First-principles data

optB88-vdW predicts that nickel tantalate (P42/mnm, tetragonal) has a computed band-gap energy of 1.5 eV.
When CdSmCsSe3 (Cmcm) is measured, the band gap is 2.47 eV (single crystal, (010) face). DD-r2SCANH gives CdSmCsSe3 (Cmcm, orthorhombic) (on the r2SCAN+rVV10 structure) (remark: 4f levels left out) a computed band-gap energy of 3.7 eV.
r2SCAN+D3 predicts that InRbS2 (C2/c, monoclinic) has a computed band-gap energy of 2.7 eV.
optB88-vdW predicts that gillespite I (FeBaSi4O10) has a computed band-gap energy of 1.3 eV.
Experiment gives Bi2Te3 (R-3m) an optical gap of 0.2 eV (infrared transmission and reflection). B3LYP predicts that rhombohedral Bi2Te3 (R-3m) (on the r2SCAN+rVV10 structure) (remark: it relaxed far from the starting structure) has a computed band-gap energy of 1.2 eV.
Measurements on K2Sn2S5 (C2/c) find a band gap of 2.36 eV (monoclinic). r2SCANh predicts that K2Sn2S5 (C2/c) (on the r2SCAN+rVV10 structure) has a computed band-gap energy of 2.5 eV.
BLYP predicts that cadmium stannate (Pbam, orthorhombic) has a computed band-gap energy of 0.3 eV.
Measurements on CdTl4I6 (P4/mnc) find a band gap of 2.8 eV. HSE06+D3 predicts that CdTl4I6 (P4/mnc, tetragonal) has a computed band-gap energy of 2.5 eV.
DFT-HSE06 gives OsCa3LiO6 (R-3c, rhombohedral) a computed band-gap energy of 2.7 eV.
Experimentally, CsInTe2 (I4/mcm) has a band gap of 2.16 eV. G₀W₀@r2SCAN, plus r2SCAN's shift by spin-orbit coupling predicts that CsInTe2 (C2/c) (on the r2SCAN+rVV10 structure) has a computed band-gap energy of 2.6 eV.
vdW-DF3-opt2 gives tungsten oxytetrachloride (I4, tetragonal) a computed band-gap energy of 1.8 eV.
Measurements on CdSb (Pbca) find a band gap of 0.45 eV (298 K). QSGW gives CdSb (Pbca) (on the r2SCAN+rVV10 structure) a computed band-gap energy of 0.6 eV.